Calculated properties

We ran HSE06, on the structure from r2SCAN+U on AlVO3 (R-3, #148) and found that its high-frequency dielectric constant is 4.27.

We ran r²SCAN on BaPdGe2 (Pmmn, #59) and found that its atomic volume is 24.2 Å^3/atom.

When Be2SeS (P-4m2, #115) is calculated with TASK, the excess of the minimum direct energy gap over E_g (DFT, TASK functional) is 0.29 eV.

In the lab, La6BO6N3 (Cmcm) shows a volume of 15.84 Å³/atom (diffraction). We ran r²SCAN on La6BO6N3 (Cmc21, #36) and found that its atomic volume is 15.8 Å^3/atom.

We ran r2SCAN+U on ZnCoF6 (R-3, #148) and found that its elastic shear modulus is 35 GPa and its modulus of elasticity in tension is 82 GPa.

When BaSc2(SeO3)4 (P-1, #2) is calculated with r2SCANh, the calculated energy band gap is 5.42 eV.

Experiment gives La3S4 (I-43d) a volume of 23.52 Å³/atom (diffraction). When La3S4 (I4/mmm, #139) is calculated with r²SCAN, the atomic volume is 28.7 Å^3/atom.

We ran r²SCAN on NbTcAl (Amm2, #38) and found that its atomic volume is 15.8 Å^3/atom.

When SrMg2Au (Cmcm) is calculated with r²SCAN, the atomic volume is 26.2 Å^3/atom.

We ran r2SCAN+rVV10 on ZrMoN2 (Pnma, #62) (remark: without scattering by electrons; metallic, and in good metals electrons carry most of the heat; the lattice part leaves out scattering by electrons, so may be too high) and found that its κ_ph,a (300 K, r2SCAN BTE) is 13.84 W/m-K, its b-axis κ_l at room temperature obtained by solving the BTE with the r²SCAN functional is 21.19 W/m-K, its c-axis lattice thermal conductivity at room temperature from the Boltzmann transport equation with r2SCAN is 13.97 W/m-K, its direction-averaged phonon thermal conductivity of the isotopically pure crystal at room temperature from the Boltzmann transport equation with r2SCAN is 18.28 W/m-K and its highest principal lattice thermal conductivity (LTC) at room temperature from an r2SCAN phonon BTE calculation is 21.19 W/m-K.

We ran r²SCAN on MgGeTeO6 (P42nm) and found that its B_0 is 198 GPa.

We ran PBEsol, with independent particles on CaW2B6 (Immm, #71) (gap: HSE06, wavelength: 365, period: 100, width: 30, height: 150) and found that its index of refraction of the film at 365 nm is 2.73 and its film k at 365 nm is 1.95.